When Sc2AsN (space group P4/mmm) is calculated with revTPSS (remark: doubtful: it includes the strain energy of another functional's geometry), the energy of mixing ΔE_mix (reference states: ScN and ScAs, both in space group Fm-3m) is 537.4 meV atom⁻¹. We ran PBEsol on Sc3Zr2TiCo6 (space group Cmmm) and found that its lowest ω_opt(Γ) (< 0 if imaginary) is 105.2 1/cm. We ran PBEsol on CdZn3SeTe3 (space group R3m) and found that its elastic stiffness c33 is 89.13 GPa, its elastic stiffness c44 is 18.94 GPa, its highest Γ-point phonon frequency of the simulation cell is 184.8 1/cm, its ν_H is 0.315, its polycrystalline P-wave velocity is 3.711 km s⁻¹ and its transverse wave speed c_T in a polycrystalline solid is 1.929 km s⁻¹. When Y2NiAuC (space group P4/mmm) is calculated with r2SCAN+rVV10, the formation enthalpy is -0.7 eV atom⁻¹. We ran PBEsol on BaSr2CaS4 (space group P2/m) and found that its formation enthalpy is -2.2 eV atom⁻¹. We ran HSE06 on Sc2InN3 (space group P-3m1) (+1% uniaxial strain along [0001], other dimensions held) and found that its calculated band gap is 2.1 eV. We ran r2SCAN on SnPb2O4 (space group P1) (remark: doubtful: it includes the strain energy of another functional's geometry) and found that its formation enthalpy is -1.3 eV atom⁻¹. When InAlBP3 (space group Pmn21) is calculated with HSE06, the calculated band gap is 1.2 eV. When zinc blende magnesium telluride (-1% biaxial strain in the (111) plane) is calculated with LDA, the V/N is 33 Å³/atom. In the lab, unstrained MgTe (P63mc) shows a volume of 33.00 Å³/atom (diffraction). We ran HISS+SOC on HfTiGe4 (space group Amm2) (-1.2% biaxial strain in the (001) plane) and found that its calculated band gap is 0.0 eV. We ran PBEsol on V3Ir5 (space group Amm2) and found that its V/N is 14 Å³/atom. We ran r2SCAN on ScTiNbAu (space group P4mm) and found that its crystallographic density D_x is 8.665 g/cm^3, its mean NN distance is 2.823 Å, its unit cell dimension a is 3.343 Å, its c is 6.563 Å and its mean Sc-site bond distance (CN = 14) is 3.100 Å. We ran MS0 on MoGeAs (space group P4/nmm) and found that its density of electronic states g(E) within roughly 0.2 eV on either side of the Fermi level is 0.688 states/eV per atom. We ran r2SCAN on zirconium orthosilicate (space group I41/amd) and found that its unit cell dimension a is 6.623 Å, its c is 5.996 Å, its crystallographic density D_x is 4.629 g/cm^3, its mean NN distance is 1.710 Å and its average nearest-neighbor distance around Si (CN = 4) is 1.625 Å. Experiment gives it a = 6.607, c = 5.982 Å (zircon) and a density of 4.69 g/cm³ (zircon, single crystal). When Hg3SSeTe (space group P3m1) is calculated with Stillinger-Weber (force field), the elastic stiffness c44 is 16.40 GPa, the ν_H is 0.351, the polycrystalline P-wave velocity is 3.005 km s⁻¹, the transverse wave speed c_T in a polycrystalline solid is 1.440 km s⁻¹ and the Θ_D (elastic) is 157.4 K. We ran PBEsol on MgZrIrAl (space group F-43m) and found that its V/N is 16 Å³/atom. When LiPbN (space group P63mc) is calculated with vdW-DF-cx, the calculated minimum direct band gap is 0.774 eV. We ran PBEsol on Mo2RhNi (space group I4/mmm) and found that its G_Hill is 119.5 GPa, its modulus of elasticity (Hill average) is 313.7 GPa, its elastic stiffness c11 is 356.4 GPa, its elastic stiffness c12 is 257.0 GPa, its elastic stiffness c13 is 219.2 GPa and its elastic stiffness c33 is 400.3 GPa. We ran optB86b-vdW on Ti4SnC2Se (space group P-6m2) (on the lattice of Zr4SnC2Se) and found that its density of electronic states g(E) within roughly 0.2 eV on either side of the Fermi level is 0.572 states/eV per atom. We ran optB88-vdW on MgCu2SiS2Se2 (space group Fmm2) and found that its V/N is 21 Å³/atom. When HfTiZnIn (space group P4mm) is calculated with r2SCAN, the unit cell dimension a is 2.988 Å, the c is 8.204 Å, the crystallographic density D_x is 9.214 g/cm^3, the mean NN distance is 2.841 Å, the shortest Ti nearest-neighbour distance is 2.753 Å and the longest Ti bond length in the first coordination shell is 3.021 Å. When FeGa2Si (space group P63/mmc) is calculated with r2SCAN, the formation enthalpy is 0.1 eV atom⁻¹. When chalcostibite copper antimony disulphide (space group Pnma) (-0.8% biaxial strain in the (001) plane) is calculated with WC, the calculated minimum direct band gap is 1.027 eV. Experimentally, unstrained CuSbS2 (Pnma) has a smallest direct gap of 1.6 eV (300 K, optical absorption). We ran PBEsol on yttrium orthoscandate (space group Imma) (at 10 GPa) and found that its V/N is 12 Å³/atom. When gittinsite (CaZrSi2O7) is calculated with r2SCAN+D3(BJ) (remark: without LO-TO splitting), the maximum zone-center phonon frequency (no LO-TO splitting) is 1045 1/cm. When Co2Sn2Si (space group P-3m1) is calculated with PBEsol (remark: without LO-TO splitting), the maximum zone-center phonon frequency (no LO-TO splitting) is 390 1/cm. When BiSbAs2 (space group R3m) is calculated with r2SCAN+D3(BJ) (remark: doubtful), the mean Fermi speed is 4.924 10⁵ m/s. We ran HSE06 on Co2PtPdSi2 (space group P4mm) and found that its calculated band gap is 0.0 eV. We ran PBEsol on lutetium dititanate (space group C2/m) and found that its Θ_D (elastic) is 371.0 K. We ran HSE06 on SrRuTeO6 (space group P312) (remark: without LO-TO splitting) and found that its maximum zone-center phonon frequency (no LO-TO splitting) is 694 1/cm. When SrMg2Bi2 (space group I4/mmm) is calculated with MN12-SX, the calculated band gap is 0.7 eV. We ran HSE06 on CaIn2SnO6 (space group R3) (at 12 GPa) and found that its calculated minimum direct band gap is 3.901 eV.